First-principles data

Calculations on tetragonal RbAuS2 (P4/mbm) with DFT (PBEsol) yield an electron effective mass of 0.63 m_e. With HSE06 hybrid DFT, we obtain for monoclinic YHOSe (P2_1/m) a calculated band gap of 3.07 eV. With MACE-MPA-0 (machine-learned potential), we obtain for cubic MnPd2Pb (Fm-3m) a shear modulus (Hill average) of 16.19 GPa, a Young's modulus (Hill average) of 46.25 GPa, an elastic constant C11 of 109.2 GPa, an elastic constant C12 of 105.9 GPa, an elastic constant C44 of 46.30 GPa and a Poisson's ratio (Hill average) of 0.428. Calculations on cubic KAg3ZrSe4 (P-43m) with DFT (PBEsol) (remark: without LO-TO splitting) yield a highest zone-center phonon of 288 cm-1. With r2SCAN meta-GGA, we obtain for monoclinic CaGeP2O8 (C2/m) a volume of 11.5 Å³/atom. Experiment gives CaGeP2O8 (C2/c) a volume of 11.48 Å³/atom (293 K, diffraction). With DFT (PBEsol), we obtain for monoclinic MgCd2SeSTe (Cm) (remark: doubtful) a hole mass (harmonic mean over directions) of 0.283 m_e. Calculations on tetragonal Hf2Ti2N3 (I4/mmm) with DFT (PBEsol) yield a resistivity at 300 K of 34.4 μΩ cm. With PBEsol+U, we obtain for PrNiSi (P4/nmm) a density of states within about 0.2 eV of the Fermi level of 0.974 states/eV per atom, a spin polarisation near the Fermi level of 22.32 % and a largest spin moment on one atom of 1.979 μB. With optB88-vdW, we obtain for Mg3Hf3Ni5Pd (Cmm2) (remark: doubtful: it includes the strain energy of another functional's geometry) an energy of mixing from MgHfPd2 and MgHfNi2 in the P4/mmm structure of 2.739 meV/atom. With DFT-LDA, we obtain for orthorhombic Ca2NiP (Amm2) a density of states within about 0.2 eV of the Fermi level of 0.620 states/eV per atom and a mean Fermi velocity of 2.622 10⁵ m/s. With HSE06 hybrid DFT, we obtain for Sr2ZrAlO6 (Fm-3m) (on the lattice of Sr2TiAlO6) a density of states within about 0.2 eV of the Fermi level of 0.347 states/eV per atom. With N12-SX, we obtain for orthorhombic KSnH (Ama2) (-3% biaxial strain in the (001) plane, other dimensions held) a calculated band gap of 0.89 eV. Calculations on cubic CsKTe (F-43m) with PET-OMat-S+D3(BJ) (machine-learned potential) (remark: without LO-TO splitting) yield a highest zone-center phonon of 88 cm-1. Calculations on tetragonal V4RhAu3 (I4/mmm) (on the lattice of Ta4RhAu3) with PBEsol+DMFT yield a largest lasting moment of a d shell in the paramagnet of 1.397 μB, a largest instantaneous moment of a d shell of 2.398 μB and a mass enhancement of the quasiparticles of 2.506. Calculations on cubic KBaP (F-43m) with PET-OMat-S (machine-learned potential) yield a bulk modulus of 23 GPa. Calculations on monoclinic calcium monoaluminate (P2_1/m) (-1.6% biaxial strain in the (001) plane) with rigid-ion Morse (force field) yield a lowest optical phonon at the zone centre (negative if imaginary) of 183.5 cm⁻¹. With DFT (PBEsol), we obtain for Cs3Rb3ZnHg2Te3 (Imm2) a formation energy of -0.64 eV/atom. Calculations on monoclinic ordered PbS0.25Te0.75 (C2/m) (-1.5% uniaxial strain along [010]) with r2SCAN meta-GGA (remark: without LO-TO splitting) yield a highest zone-center phonon of 158 cm-1. Calculations on SiGeC2 (Ama2) with optPBE-vdW yield a volume of 14.5 Å³/atom. With DFT (PBEsol), we obtain for monoclinic CuAg2Al3S6 (C2) (remark: doubtful) a static dielectric constant of 8.6. Calculations on SnSiS2Se2 (C2) with WC yield a hole mass (harmonic mean over directions) of 0.758 m_e. Calculations on cubic NiAlSn (F-43m) with DFT (PBEsol) yield a resistivity at 300 K of 5.7 μΩ cm. With HSE06 hybrid DFT, we obtain for tetragonal Ta2Sn (I4/mmm) a calculated band gap of 0.00 eV. Calculations on trigonal ordered Cd0.375Zn0.625O (P3m1) with r2SCAN meta-GGA yield a formation energy of -1.41 eV/atom. With HSE06 hybrid DFT, we obtain for tetragonal cadmium carbodiimide (I-4m2) a volume of 16.9 Å³/atom. In experiments on CdCN2 (R-3m), the volume is 13.10 Å³/atom (diffraction). With SevenNet-0 (machine-learned potential), we obtain for Ba2IrAuN (P4/mmm) a lowest optical phonon at the zone centre (negative if imaginary) of 29.81 cm⁻¹. With PET-OMat-S (machine-learned potential), we obtain for orthorhombic ordered Mg0.4Cd0.2Zn0.4Te (Imm2) a volume of 32.9 Å³/atom. With PET-MAD-S 1.6 (machine-learned potential), we obtain for CdAg6Al (P4/mmm) a formation energy of -0.02 eV/atom. Calculations on tetragonal CsSn4Bi3 (P4/mmm) with DFT-LDA yield a calculated band gap of 0.00 eV. Calculations on cubic CuAu3In8 (Pm-3m) with r2SCAN meta-GGA yield a density of states within about 0.4 eV of the Fermi level of 0.302 states/eV per atom and a highest zone-centre vibration of the computed cell of 161.1 cm⁻¹. With DFT (PBEsol), we obtain for tetragonal NbNiGe (I4/mmm) a bulk modulus of 204 GPa. With AM05, we obtain for orthorhombic CsMgAgS2 (Cmme) (+1.5% biaxial strain in the (010) plane) a volume of 27.9 Å³/atom.